First-principles data

We ran MACE-MPA-0 (machine-learned potential) on Ir8Fe3 (space group C2/m) and found that its heat of formation is -0.05 eV/atom.
We ran HSE06 on BaSbAs2 (space group C2/m) and found that its calculated band gap is 0.00 eV.
When Mo3S4 (space group R-3) is calculated with PET-MAD-S 1.6 (machine-learned potential), the heat of formation is -0.81 eV/atom.
When As4GeS8 (space group F-43m) (at p = 4.5 GPa) is calculated with LAK, the lowest photon energy hν with α ≥ 10 μm⁻¹ is 2.032 eV, the power reflection coefficient at 589 nm is 39.05 %, the refractive index at 589 nm is 4.229, the absorption index k at 589 nm is 0.642, the refractive index at 193 nm is 1.748 and the absorption index k at 193 nm is 1.978.
When CdAg2SiTe4 (space group C2) is calculated with LDA, the calculated band gap is 0.40 eV.
We ran PET-OMat-S (machine-learned potential) on K3SeO4F (space group P-43m) and found that its Hill shear modulus is 11.95 GPa, its Young's modulus (Voigt–Reuss–Hill average) is 31.42 GPa, its elastic stiffness coefficient c11 is 39.25 GPa, its elastic stiffness coefficient c12 is 22.84 GPa, its elastic stiffness coefficient c44 is 15.37 GPa and its Poisson's ratio (Hill) is 0.315.
We ran r²SCAN+rVV10 on Fe2Ga2O5 (space group P-3m1) (spins ferromagnetic) and found that its lattice constant a is 3.116 angstrom, its lattice constant c is 11.61 angstrom, its D_calc is 5.636 g/cc and its average distance from each atom to its closest neighbor is 1.932 angstrom.
When Bi3S3O2 (I4/mmm) at ambient pressure is measured, a = 3.967, c = 41.285 Å (diffraction). We ran HSE06+D3 on Bi3S3O2 (space group I4/mmm) (at p = 4 GPa) and found that its lattice constant a is 3.874 angstrom, its lattice constant c is 41.34 angstrom, its D_calc is 8.082 g/cc, its average distance from each atom to its closest neighbor is 2.370 angstrom, its minimum first-shell distance around O is 2.310 angstrom and its first-shell O bond distance (max.) is 2.310 angstrom.